Simulation summary

compound; symmetry; case; functional; remark; result; expt.
Ti₃MoS₈; P6̄m2, hexagonal; -; GGA-PBE; doubtful; density of states N(E) averaged over approximately EF ± 0.4 eV 0.260 states/eV per atom; -
Ta₃W₂C₅; R3̄m, rhombohedral; biaxial ε∥ = +3%, (0001) plane; r²SCAN; -; volume 11.3 Å³/atom; -
NbSnS₄; -; 2D slab; GGA-PBE; -; "a 3.569 Å; lattice constant b 6.503 Å; nearest-neighbor distance averaged over all atoms 2.477 Å; vertical distance between the top and bottom atoms 2.940 Å"; -
1T-SnS₂; -; -; PBE+D3(BJ); -; frequency of the lowest Γ-point optical mode (negative values denote imaginary frequencies) 200.6 cm⁻¹; -
Fe₅Si₃; P6₃/mcm, hexagonal; biaxial ε∥ = -2.4%, (0001) plane; GGA-PBEsol; -; theoretical energy band gap 0.00 eV; unstrained Fe5Si3 (P63/mcm): band gap = 0 eV (metallic, no gap)
tetragonal BaTiO₃; P4mm, tetragonal; +1.2% [001] uniaxial strain; GGA-PBE; -; frequency of the lowest Γ-point optical mode (negative values denote imaginary frequencies) -110.6 cm⁻¹; -
Lu₄IrAuAg₂; R3̄m, rhombohedral; -2.4% [0001] uniaxial strain; revPBE; -; volume 21.5 Å³/atom; -
SiAl₂; P3̄m1, trigonal; -; GGA-PBEsol; -; "ρ 2.927 g/cm³; nearest-neighbor distance averaged over all atoms 2.724 Å; a 2.840 Å; c 13.33 Å; Si-site bond length averaged over the 12 nearest neighbours 2.753 Å"; -
β-GaSe; -; biaxial ε∥ = +1.6%, (0001) plane; r²SCAN; -; theoretical minimum vertical band gap 0.972 eV; unstrained GaSe (P63/mmc): smallest direct gap = 1.97 eV (powder, diffuse reflectance)
GaSb; P4/nmm, tetragonal; -; r²SCAN; doubtful: it includes the strain energy of another functional's geometry; formation energy 0.27 eV atom⁻¹; GaSb (F-43m): formation enthalpy = -41.9 kJ/mol
Ti₅Al₂C₃; R3̄m, rhombohedral; -; GGA-PBE; doubtful: it includes the strain energy of another functional's geometry; formation energy -0.79 eV atom⁻¹; -
Ti2RuNiSi2; R-3m; -; PET-OMat-S (machine-learned potential); -; compression modulus 143 GPa; -
rock-salt InSb; -; +0.5% [111] uniaxial strain; r²SCAN; -; volume 28.2 Å³/atom; unstrained InSb (F-43m): volume = 34.12 Å³/atom (diffraction)
PtCuAl₃; P3m1, trigonal; biaxial ε∥ = +1%, (0001) plane; PET-OMAD-S (machine-learned potential); -; volume 15.5 Å³/atom; -
Ga4TeSe3; P3m1; +0.5% biaxial strain in the (0001) plane; PET-OMat-S+D3(BJ) (machine-learned potential); -; "strain-induced change in total energy 0.406 meV atom⁻¹; direction-averaged in-plane stress σip (positive for tension) 0.498 GPa"; -
Ge₃Si; P3m1, trigonal; -; SevenNet-0 (machine-learned potential); -; volume 22.7 Å³/atom; -
Mg₂SSe; R3m, rhombohedral; -; GGA-PBEsol; -; frequency of the lowest Γ-point optical mode (negative values denote imaginary frequencies) 65.31 cm⁻¹; -
MgZnO₂; P3m1, trigonal; biaxial ε∥ = +1%, (0001) plane; PBE+D3; -; "strain-induced change in total energy 1.215 meV atom⁻¹; direction-averaged in-plane stress σip (positive for tension) 1.861 GPa"; -
In₂Al₂P₃As; R3m, rhombohedral; -; GFN1-xTB (tight binding); -; volume 23.7 Å³/atom; -
MoO₃; -; 2D slab, ε_biax = +2% in plane; WC; -; theoretical energy band gap 1.69 eV; -
VGe₂Sb; R3m, rhombohedral; biaxial ε∥ = +3.6%, (0001) plane; LDA; -; "density of states N(E) averaged over approximately EF ± 0.2 eV 0.801 states/eV per atom; mean Fermi speed 2.332 10⁵ m/s; strain-induced change in total energy 19.26 meV atom⁻¹; direction-averaged in-plane stress σip (positive for tension) 4.167 GPa"; -
Sb₂S₃; Pnma, orthorhombic; -; PBE+D3(BJ); -; "ρ 4.819 g/cm³; nearest-neighbor distance averaged over all atoms 2.544 Å; a 11.16 Å; lattice constant b 3.841 Å; c 10.92 Å; d_avg (S site to first-shell neighbours) 2.754 Å"; density = 4.6 g/cm³ (orthorhombic), a = 11.334 Å (powder XRD, on the paper's own axes)
rock-salt LaSb; -; biaxial ε∥ = -2%, (001) plane; PET-OMat-S (machine-learned potential); without LO-TO splitting; highest phonon wavenumber at q = 0 (without LO–TO splitting) 127 cm⁻¹; -
Mn; Fmmm; at 20 GPa; GGA-PBE; -; "maximum distance from Mn to its first-shell neighbors 2.756 Å; volumetric change -8.480 %"; -
CdF₂; -; 2D slab; PET-OMat-S (machine-learned potential); without LO-TO splitting; highest phonon wavenumber at q = 0 (without LO–TO splitting) 294 cm⁻¹; -
GeSi₃O₈; P3, trigonal; pressurized to 3 GPa; r²SCAN; -; hole effective mass (harmonic mean over directions) 1.922 m₀; -
BaCaAl₇Ga; P2, monoclinic; biaxial ε∥ = -2%, (010) plane; GGA-PBE; -; volume 22.1 Å³/atom; -
MgTiO₃; R3̄, rhombohedral; with the lattice vectors of MnTiO₃; HSE06; -; theoretical energy band gap 5.06 eV; unstrained MgTiO3 (geikielite, R-3): band gap = 3.7 eV
Ti2TaNb3N6; Cm; +1.2% biaxial strain in the (100) plane; GGA-PBE; doubtful: the average over energy may be far from the value at the Fermi level itself, and can even change the other way; density of states N(E) averaged over approximately EF ± 0.4 eV 0.461 states/eV per atom; -
WNb₃; P2/m, monoclinic; -; GGA-PBEsol; -; frequency of the lowest Γ-point optical mode (negative values denote imaginary frequencies) 136.8 cm⁻¹; -
HgZn₃S₄; P3m1, trigonal; biaxial ε∥ = -1%, (101̄0) plane; MACE-MPA-0 (machine-learned potential); -; "strain-induced change in total energy 1.473 meV atom⁻¹; direction-averaged in-plane stress σip (positive for tension) -1.092 GPa"; -
Cd3SeTe2; I-4m2; -0.8% biaxial strain in the (001) plane; MACE-MPA-0 (machine-learned potential); -; volume 34.3 Å³/atom; -